Task: estimate the r²SCAN result for hexagonal Na1 Tl2 (space group P6/mmm).
Answer: cell volume per atom 28 Å3/atom

Q: What does r²SCAN+U give for triclinic Ag1 F14 Mo2 (space group P-1)?
A: The enthalpy of formation is -2.3 eV atom⁻¹.

Q: What does r²SCAN give for monoclinic Au1 K1 Se2 (space group P2/m)?
A: The cell volume per atom is 30 Å3/atom.
Experiment gives Au1 K1 Se2 (P4/mbm) a volume of 27.16 Å³/atom (diffraction).

Q: What does r²SCAN+rVV10 give for trigonal Cs1 K2 O8 Sc1 V2 (space group P-3m1)?
A: The modulus of rigidity (G) is 39.4 GPa and the Young's modulus is 97.9 GPa.

Task: estimate the r²SCAN+rVV10 result for rhombohedral Bi1 Gd1 Se3 (space group R3m).
Answer: cell volume per atom 29 Å3/atom

Task: estimate the r²SCAN result for orthorhombic Fe1 Hf1 Mn1 (space group Imma).
Answer: cell volume per atom 15 Å3/atom

Q: What does PBE give for orthorhombic Au1 Ca1 (space group Pnma)?
A: The theoretical density is 7.65 g/cm³, the energy relative to competing phases is -41 meV atom⁻¹, the cohesion energy is 3.29 eV atom⁻¹ and the electronic density of states at the Fermi level N(EF) is 0.49 per eV per atom.

Task: estimate the r²SCAN+rVV10 result for tellurantimony (antimony telluride).
Answer: theoretical density 6.33 g/cm³ and cohesion energy 2.75 eV atom⁻¹
When it is measured, the density is 6.5 g/cm³ (300 K) and the cohesive energy is 2.53 eV per atom (heats of formation).

Q: What does r²SCAN give for trigonal Br1 Mg2 N1 (space group P-3m1)?
A: The enthalpy of formation is -1.1 eV atom⁻¹.

Task: estimate the rev-vdW-DF2 result for NdTe2Se (space group Cmcm) (remark: 4f moments left out).
Answer: magnetic moment per atom 0.0 μB per atom

Task: estimate the HSE06 result for tetragonal rubidium lanthanum tungstate (RbLaW₂O₈) (space group P4/nnc).
Answer: magnetic moment per atom 0.0 μB per atom

Task: estimate the PBE result for monoclinic Au3 Bi1 Cs6 (space group C2/m).
Answer: calculated E_gap 0.6 eV

Q: What does r²SCAN give for triclinic thallium antimony sulfide (TlSbS₂) (space group P-1)?
A: The modulus of rigidity (G) is 11 GPa and the Young's modulus is 28 GPa.

Q: What does r²SCAN+rVV10 give for K2PdTe2 (space group Immm)?
A: The cell volume per atom is 32 Å3/atom.

Task: estimate the HSE06 result for rhombohedral Al2 Mg1 Se4 (space group R-3m).
Answer: calculated direct gap Eg^dir 2.09 eV

Q: What does r²SCAN+rVV10 give for monoclinic ordered SnSe₀.₅S₁.₅ (space group Pm)?
A: The energy of exfoliation is 16.1 meV Å⁻².

Q: What does PBE give for hexagonal Au3 Ba1 (space group P6₃/mmc)?
A: The theoretical density is 11.37 g/cm³, the energy relative to competing phases is 128 meV atom⁻¹, the cohesion energy is 3.24 eV atom⁻¹ and the electronic density of states at the Fermi level N(EF) is 0.63 per eV per atom.

Task: estimate the r²SCAN result for monoclinic Cu2 O4 Pd1 Zn1 (space group C2/c).
Answer: enthalpy of formation -0.9 eV atom⁻¹

Q: What does r²SCAN give for LaAsO3 (space group P21/m)?
A: The magnetic moment per atom is 0.0 μB per atom.

Q: What does PBE give for triclinic I2 O12 Sr5 (space group P1)?
A: The magnetic moment per atom is 0.0 μB per atom.

Task: estimate the PBE result for tetragonal C2 Co1 Sc1 (space group P4/nmm).
Answer: theoretical density 5.23 g/cm³, energy relative to competing phases -6 meV atom⁻¹, cohesion energy 6.54 eV atom⁻¹ and electronic density of states at the Fermi level N(EF) 0.14 per eV per atom

Task: estimate the r²SCAN result for orthorhombic Ag1 F3 H1 (space group Pnma).
Answer: site magnetic moment (max.) 0.50 μB, saturation magnetic polarisation Js 0.00 T and energy advantage of parallel spin alignment over the best alternative arrangement -60.4 meV per magnetic atom

Task: estimate the r²SCAN+U result for triclinic Cr2 O11 V8 (space group P-1).
Answer: enthalpy of formation -2.2 eV atom⁻¹

Task: estimate the r²SCAN result for tetragonal Ag5 Cl9 Sn2 (space group I4/mmm).
Answer: cell volume per atom 26 Å3/atom